Ni3Fe, (111) film, about 8 Å thick, with Pt for the outermost Ni / PBE (remark: doubtful) / near-Fermi-level density of states (DOS, window half-width ≈ 0.2 eV): 0.787 states/eV per atom / degree of spin polarisation around E_F: -58.07 %
MgPbS2(010) slab [Pmmn], film thickness 17.1 Å / PET-OMAD-S (machine-learned potential) / surface energy γ: 0.2 J/m²
Nb2C [Pnma] / PBEsol / atomic volume: 14 Å^3/atom
In3NPAs [P3m1] / LDA / near-Fermi-level density of states (DOS, window half-width ≈ 0.4 eV): 0.113 states/eV per atom
fluorite-type PbF2 / PET-MAD-S 1.6 (machine-learned potential) / bulk modulus: 74 GPa; vs experiment: bulk modulus = 61.07 GPa (fluorite, single crystal, from stiffness constants)
Ga2AlP3 [P3m1], neutral copper in an interstitial position, supercell of 24 atoms / PBE (remark: doubtful) / net spin magnetic moment per cell: 0.001 μB / largest atomic spin magnetic moment: 0.000 μB
CoNi3Si4 [R3], Al substituting for Si (next to 1 Co, 6 Ni and 6 Si), 12.5% Al / PBE / a-axis lattice constant: 6.334 Å / lattice parameter c: 7.856 Å / ⟨d_NN⟩ (dopant site, 13-fold coordination): 2.596 Å / relative variation of the volume per atom: 0.810 %
W2MoGe2Si4 [C2/m] / r²SCAN / a-axis lattice constant: 12.15 Å / cell parameter along the b axis: 4.592 Å / lattice parameter c: 4.582 Å / density: 9.534 g/cc / mean nearest-neighbor separation: 2.595 Å / β (conventional cell): 100.7 °
FeNiB [Ima2] / PBEsol / a-axis lattice constant: 4.188 Å / cell parameter along the b axis: 4.986 Å / lattice parameter c: 4.955 Å
Si2SnGe [P-4m2] / PBE / density: 4.130 g/cc / mean nearest-neighbor separation: 2.499 Å / Ge–neighbour distance averaged over the 4 closest atoms: 2.467 Å / Sn–neighbour distance averaged over the 4 closest atoms: 2.592 Å
NbW [Cmmm], (100) surface, 8.0 Å film / PBEsol / mean nearest-neighbor separation: 2.669 Å / film thickness measured between the outermost atomic centers: 6.305 Å / minimum interatomic distance: 2.611 Å
WSSe [Imm2] / PBE+D3(BJ) / atomic volume: 19 Å^3/atom
HfTiGeSi3 [C2] / PET-OMat-S (machine-learned potential) / atomic volume: 16 Å^3/atom
PtSeTe [P3m1], freestanding sheet, 3-layer stack / r²SCAN (remark: doubtful) / vacuum work function: 5.4 eV
AgSnSe2 [R-3m], Sb substituting for Sn, 1 in 7 / PBE / a-axis lattice constant: 4.077 Å / lattice parameter c: 19.73 Å / ⟨d_NN⟩ (dopant site, 6-fold coordination): 2.892 Å / relative variation of the volume per atom: 0.268 %
ZnS [R3m] / PBEsol / calculated largest E_g near the Fermi energy: 2.119 eV / calculated E_LUMO − E_HOMO: 2.119 eV; vs experiment: ZnS (zincblende, F-43m): band gap = 3.66 eV (300 K)
Ti3Rh5 [Pbam], palladium substitutional on rhodium (next to 6 Rh and 6 Ti), 10% Pd doping / LDA (remark: doubtful: the average over energy may be far from the value at the Fermi level itself, and can even change the other way) / near-Fermi-level density of states (DOS, window half-width ≈ 0.4 eV): 0.540 states/eV per atom
RbCd2Hg2As3 [P-4m2] / PBEsol+D3(BJ) / calculated band gap E_g: 0.0 eV
Mg4ZnO5 [C2/m], neutral Zn-on-Mg antisite (site 2 of 2), 30-atom cell / r²SCAN / calculated largest E_g near the Fermi energy: 4.088 eV / calculated E_LUMO − E_HOMO: 4.088 eV
Mg5S3Se2 [R3m], (11-20) surface, 6.2 Å film / HSE06 / ionization potential (IP): 6.7 eV
zinc-blende GaN(110) slab [F-43m], film thickness 11.3 Å / WC (remark: doubtful: it includes the strain energy of another functional's geometry) / surface energy γ: 2.0 J/m²
beta-Ga2O3(100) slab [C2/m], film thickness 6.0 Å / optB88-vdW / conduction band minimum below the vacuum level: 5.1 eV; vs experiment: electron affinity = 4 eV (single crystal, (100) face, photoemission spectroscopy)
α-Co(0001) slab [P63/mmc], film thickness 7.9 Å / PBE (remark: doubtful: it includes the strain energy of another functional's geometry) / surface energy γ: 2.1 J/m²; vs experiment: Co (β (HCP), P63/mmc): mean surface energy = 2.1 J/m²
B2 FeRh(110) slab [Pm-3m], film thickness 4.2 Å / LDA / magnetic moment per atom: 2.1 μB per atom